lime (CaO), (110) surface plane, 5.1-Å-thick slab / PBE+D3(BJ) / calculated VBM–CBM gap 1.36 eV [experiment: bulk CaO (Fm-3m): band gap = 6.9 eV (direct, from optical data)]
cubic K₂SiF₆ in No. 225, (110) surface plane, 8.6-Å-thick slab / PBE0@PBE / calculated VBM–CBM gap 9.66 eV [experiment: bulk K2SiF6 (Fm-3m): optical gap = 9.6 eV (powder, 7.3 K, exciton peak in synchrotron VUV luminescence excitation spectrum)]
Cd1 Mg1 S1 Te1 in No. 160, (112̄0) surface plane, 8.6-Å-thick slab / r2SCAN / calculated VBM–CBM gap 2.34 eV
Al1 In1 N2 in No. 26 / HSE06@PBE / calculated VBM–CBM gap 2.50 eV [experiment: Al0.5In0.5N (alloy, wurtzite, P63mc): optical gap = 2.56 eV (film, sputtered on sapphire, degenerate n-type 10^20-10^21 cm-3, Burstein-Moss shifted)]
Bi2 Ga1 In1 in No. 156 / PBEsol / calculated VBM–CBM gap 0.00 eV
B1 MgS, (001) surface plane, 10.4-Å-thick slab / HSE06@PBE / calculated VBM–CBM gap 4.00 eV
Au2 Br3 Cl3 Cs2 in No. 42, (110) surface plane, 12.0-Å-thick slab / vdW-DF2 (remark: doubtful: the k-mesh, or the interpolation on it, may be too coarse) / calculated VBM–CBM gap 0.87 eV
Ba1 F7 H1 Pb2 Sr1 in No. 38 / PBE / calculated VBM–CBM gap 3.32 eV
Al2 Ga1 In1 N4 in No. 8, (010) surface plane, 4.8-Å-thick slab / r2SCAN / calculated VBM–CBM gap 1.43 eV
SnBiSbTe4 in R3m, sheet, 2 layers / HSEsol / calculated VBM–CBM gap 0.65 eV
Cd5 S4 Se1 in No. 44, (100) surface plane, 4.2-Å-thick slab / HSE06@PBE / calculated VBM–CBM gap 2.92 eV
KF in Fm-3m / PBE+D4 / calculated VBM–CBM gap 6.32 eV [experiment: band gap = 10.7 eV (rocksalt)]
alpha-GeTe, (112̄0) surface plane, 8.3-Å-thick slab / PBEsol / calculated VBM–CBM gap 0.52 eV [experiment: bulk GeTe (distorted rock salt, R3m): band gap = 0.6 eV]
Al3BN4 in P-43m / GW (G₀W₀@PBE) / calculated VBM–CBM gap 4.63 eV
orthorhombic CsPbBr₃ in No. 62 / PBE+D3(BJ) / calculated VBM–CBM gap 2.88 eV
L12 LuPd₃, (111) surface plane, 4.6-Å-thick slab / PBEsol / calculated VBM–CBM gap 0.00 eV [experiment: bulk LuPd3 (Pm-3m): band gap = 0 eV (a metal, no gap)]